Calculated properties

r2SCAN+SOC predicts that the (101) surface plane of titanium diantimonide (TiSb2) (I4/mcm) (film 6.5 angstroms in thickness) has a work function φ of 4.37 eV.
LDA gives tantalum tetrachloride (TaCl4) (C2/m) an average volume per atom of 22.3 A^3/atom. In experiments on it, the volume is 24.57 Å³/atom (diffraction).
SevenNet-l3i5 (machine-learned potential) predicts that the (010) surface plane of ordered W0.5Mo0.5Si2 (Cmmm) (film 3.9 angstroms in thickness) has a surface formation energy of 1.21 J m⁻².
RPBE predicts that SrMgAlTaO6 (F-43m) (remark: doubtful: it includes the strain energy of another functional's geometry) has an E_form of -2.54 eV/atom.
HSE06@PBE gives the (110) surface plane of NaSi2N3 (Cmc2_1) (film 4.8 angstroms in thickness) a calculated minimum direct energy gap of 4.242 eV.
LDA gives a freestanding sheet of 2H-gallium(II) sulfide (N = 2 layers) an energy of cleavage of 0.14 J m⁻².
MACE-MPA-0+D3(BJ) (machine-learned potential) predicts that a sheet of WMoS2Se2 (Pm) (2 layers) has an energy of cleavage of 0.52 J m⁻².
PBEsol gives a S-on-P substitution (SP) in molybdenum phosphide (MoP) (P3m1) (substituted fraction x = 1/18) a DOS within ~0.4 eV of EF of 0.380 states/eV per atom.
PBEsol predicts that the (10-10) surface of hcp Ir (P63/mmc) (11.8 Å film) has a surface formation energy of 2.73 J m⁻².
PBEsol predicts that a La-on-Th substitution (LaTh) in thorite (thorium silicate) (substituted fraction x = 1/8) has a substitutional energy of 3.63 eV.
r2SCAN predicts that a Pb-on-Al substitution (Pb_Al) in 211 MAX phase vanadium aluminum carbide (substituted fraction x = 1/8) (remark: doubtful) has a substitutional energy of 1.87 eV.
r2SCAN gives rutile-type iridium oxide a DOS within ~0.4 eV of EF of 0.463 states/eV per atom.
revPBE predicts that tungsten (W) has a DOS within ~0.4 eV of EF of 0.452 states/eV per atom.
PBE gives the (100) surface plane of NbRuAl2 (I-4m2) (film 7.9 angstroms in thickness) a DOS within ~0.2 eV of EF of 0.415 states/eV per atom.
HSE06@PBE predicts that the (110) surface of orthorhombic tridymite (SiO2) (C2221) (8.7 Å film) has an IP of 9.64 eV. In the lab, SiO2 (amorphous) shows an ionisation energy of 9.4 eV.
PET-OMat-S (machine-learned potential) gives the (11-20) surface plane of Ga3PAs2 (P3m1) (film 9.9 angstroms in thickness) a surface formation energy of 0.58 J m⁻².